1. ZnRu2O4 (P41212): r²SCAN max. atomic moment 0.70 Bohr magnetons, Js 0.30 T, Fermi-level spin polarization magnitude 100 %, energy of the lowest non-ferromagnetic order relative to the ferromagnetic state 11.5 meV per magnetic atom
2. Ca3ZrO5 (Pmc21), no spin: r²SCAN computed smallest direct band-gap energy Eg,dir 3.77 eV
3. TlRuO3 (Fd-3m): r²SCAN incompressibility 125 GPa
4. SiSO4 (P2_1): r²SCAN+rVV10 volume 15.7 Å³ per atom
5. alpha-CrSr2O4 (I4/mmm), double counting: following, bands: pbesol, kelvin: 600: PBEsol+DMFT at 600 K, paramagnetic gap in the paramagnetic DMFT spectral function 0.0 eV, maximum single-axis long-lived local moment of the paramagnetic phase from DMFT 1.89 Bohr magnetons, largest DMFT instantaneous on-site magnetic moment (z component) 2.30 Bohr magnetons; vs lab value: CrSr2O4 (I4/mmm): band gap 0.3 eV (film, in-plane optical conductivity)
6. Al2Au2Zr (I4/mmm): r²SCAN E_f -0.51 eV atom⁻¹
7. ZrMgY2Se6 (P2/c), spin-paired calculation: r²SCAN+rVV10 volume 26.6 Å³ per atom
8. CoTe (P4/nmm): r²SCAN+rVV10 max. atomic moment 1.59 Bohr magnetons, Js 0.00 T, Fermi-level spin polarization magnitude 0.00 %, energy of the lowest non-ferromagnetic order relative to the ferromagnetic state -26 meV per magnetic atom
9. CoP2 (Pbca): r²SCAN magnetization M 0.00 μB/atom
10. B5C2 (C2): HSE computed smallest direct band-gap energy Eg,dir 3.95 eV
11. SiBI7 (R3): diffusion Monte Carlo on cohesion (with LDA's fixed nodes, against r²SCAN) ΔE_coh (DMC − DFT) 0.06 eV atom⁻¹
12. Co3CaB2 (P6/mmm): r²SCAN volume 10.6 Å³ per atom